Computed values

Ge₃Se₂Br₂ (space group Cm); DFT-HSE06; calculated least direct gap: 1.23 eV
bismuth tantalate (space group C2/c); DFT-HSE06; calculated least direct gap: 4.21 eV; vs experiment: BiTaO4 (P-1): band gap 2.77 eV (powder, UV-visible diffuse reflectance)
Ba₃TaAs₃O (space group Pnma); DFT-HSE06; calculated least direct gap: 1.68 eV
KAlH4 (space group P3); DFT-r2SCAN; calculated least direct gap: 5.11 eV
NaGeH(OH) (space group R3̄m); DFT-HSE06; calculated least direct gap: 2.04 eV
KInO₂ (space group Fd3̄m); DFT-HSE06; calculated least direct gap: 3.53 eV
Zn₂PoO₃Cl₂ (space group Pnma); DFT-HSE06; calculated least direct gap: 4.32 eV; calculated band gap with spin-orbit coupling: 3.89 eV
Hg₂AlF₅·2H₂O (space group I4cm); DFT-HSE06; calculated least direct gap: 4.38 eV